Simulation summary

Au3Mg (I4/mmm), ε_[001] = +2%, uniaxial; MACE-MPA-0 (machine-learned potential); mean atomic volume: 17.9 Å³/atom; vs observed: unstrained Au3Mg (Cmcm): volume = 16.92 Å³/atom (diffraction)
Hg3SSe2 (P3m1), ε_[0001] = -2%, uniaxial; MACE-MPA-0 (machine-learned potential); mean atomic volume: 29.5 Å³/atom
NbSnTe4, ultrathin sheet; PET-OMat-S (machine-learned potential); formation energy per atom: -0.17 eV/atom
FeNiAl2 (P4/mmm); EAM (force field); mean atomic volume: 13.3 Å³/atom
RhPt2Cu4Ni (I4/mmm), -1.5% biaxial strain in the (001) plane; PBEsol; electronic density of states near the Fermi level (within about 0.2 eV): 1.349 states/eV per atom; energy difference ΔE with respect to the unstrained lattice: 3.404 meV atom⁻¹; average of the two in-plane principal stresses (tension taken as positive): -2.833 GPa
Ti3Ni4 (I4/mmm); r2SCAN; mean atomic volume: 12.9 Å³/atom; vs observed: Ti3Ni4 (R-3): volume = 13.23 Å³/atom (diffraction)
NpFe2Ge2 (I4/mmm); PBEsol (remark: doubtful); electronic density of states near the Fermi level (within about 0.2 eV): 2.425 states/eV per atom; spin polarization around the Fermi energy: 75.17 %; maximum atom-resolved spin moment: 3.354 μB
Zr4Cu4Si3Ge (Pm); LDA; electronic density of states near the Fermi level (within about 0.4 eV): 0.456 states/eV per atom